First-principles data

crystal; space group; functional; result; experiment
Cu2VO5; #14; r²SCAN+U+rVV10; "shear modulus μ 32 GPa; Young's modulus 81 GPa"; -
KNa2FeO3; Pnma; r²SCAN+U; magnetic moment 0.0 μ_B/atom; -
MnGa4; #229; r²SCAN; cell volume per atom 17 Å³ per atom; -
zinc pyroarsenate; #15; HSE06; cell volume per atom 12 Å³ per atom; volume = 12.13 Å³/atom (240 K, diffraction)